[PBEsol] L12 zirconium trialuminide (remark: doubtful): density of states N(E) averaged over approximately EF ± 0.4 eV = 0.453 states/eV per atom
[PBE+D3(BJ)] wurtzite zinc monoxide, at 2 GPa: me* = 0.15 mₑ [expt.: ZnO (P63mc) at ambient pressure: electron mass 0.3 m_e]
[PBEsol] B1 scandium(III) nitride: density of states N(E) averaged over approximately EF ± 0.4 eV = 0.040 states/eV per atom
[LDA] TiOS in P213, on the lattice of ZrOS: mh* (harmonic average over directions) = 0.714 mₑ
[PET-MAD-S 1.6 (machine-learned potential)] InP3 (indium triphosphide) in R-3m: ΔHf = -0.13 eV per atom
[HSE06@PBE] MgO (magnesium monoxide) in Fm-3m, +2.4% biaxial strain in the (001) plane, other dimensions held: calculated VBM–CBM gap = 5.95 eV [expt.: unstrained MgO (rock-salt, Fm-3m): band gap 8.0 eV (approximate value)]
[LDA] cubic BaF2 in Fm-3m, +3% uniaxial strain along [110]: me* = 0.48 mₑ
[WC] Ruddlesden-Popper Sr2TiO4 in I4/mmm: calculated VBM–CBM gap = 1.96 eV [expt.: band gap 3.33 eV (Ruddlesden-Popper n=1 layered perovskite, tetragonal, powder, UV-Vis diffuse reflectance)]
[PBEsol] GaBP2 in P3m1, at 1.5 GPa: mean atomic volume = 15.4 Å³/atom
[PBEsol] silver subfluoride (Ag2F) in P-3m1, +2% uniaxial strain along [1-100], other dimensions held: mean nearest-neighbor separation = 2.459 angstrom, smallest first-neighbour distance of fluorine = 2.459 angstrom, maximum first-shell bond length around fluorine = 2.484 angstrom
[PBEsol] NiAl in R-3m: density of states N(E) averaged over approximately EF ± 0.4 eV = 0.437 states/eV per atom, polycrystalline shear modulus in the Voigt-Reuss-Hill approximation = 79.34 GPa, E_VRH = 206.5 GPa, frequency of the highest optical mode at Γ in the computed cell = 339.4 cm⁻¹, VRH Poisson's ratio = 0.301, polycrystalline longitudinal elastic wave velocity vl = 6.781 km/s [expt.: NiAl (Pm-3m): shear modulus 71.5 GPa (polycrystal, 295 K); NiAl (B2, Pm-3m): Young's modulus 206 GPa; NiAl (Pm-3m): Poisson's ratio 0.318 (ultrasonic pulse-echo)]
[PBEsol] zinc-blende GaP in F-43m: bulk modulus B0 = 85 GPa [expt.: bulk modulus 91.43 GPa]
[r2SCAN] LiMgPdSb in F-43m: mean atomic volume = 17.3 Å³/atom
[PBEsol0] GaBAs2 in P-4m2, -2% biaxial strain in the (001) plane (remark: doubtful: the step to a band edge, which was taken from another method's bands, may not hold here): calculated lowest direct bandgap = 1.943 eV
[r2SCAN] Al3PAs2 in P3m1: mh* (harmonic average over directions) = 0.304 mₑ
[PET-OMAD-S (machine-learned potential)] CaCN2 (calcium carbodiimide) in R-3m, +1.6% biaxial strain in the (0001) plane: mean atomic volume = 14.6 Å³/atom [expt.: unstrained CaCN2 (R-3m): volume 14.54 Å³/atom (diffraction)]